Simulation summary

Q: What does r2SCAN meta-GGA give for Ta2Ir2GaAs in I-42d?
A: The volume is 17.9 Å³ per atom.

Q: What does r²SCAN+rVV10 give for ordered ZrSe1.75S0.25 in P3m1?
A: The volume is 25.3 Å³ per atom.

Task: estimate the r2SCAN meta-GGA result for Hf4Ni15Sn in P4/mmm.
Answer: volume 12.6 Å³ per atom

Q: What does r2SCAN meta-GGA give for LiNiSn in P63/mmc?
A: The volume is 15.2 Å³ per atom.

Task: estimate the r2SCAN meta-GGA result for Na2NiGa6Al20O41 in C2/m.
Answer: volume 9.8 Å³ per atom

Q: What does r2SCAN meta-GGA give for Be2Al3As3Te2 in Imm2?
A: The volume is 22.8 Å³ per atom.

Task: estimate the r2SCAN meta-GGA result for Y2Mo3O12 (yttrium molybdate) in R-3c.
Answer: volume 21.8 Å³ per atom
When Y2Mo3O12 (P-421m) is measured, the volume is 16.54 Å³/atom (293 K, diffraction).

Task: estimate the r2SCAN meta-GGA result for Rb3Sc2AlF12 in P-1.
Answer: volume 16.7 Å³ per atom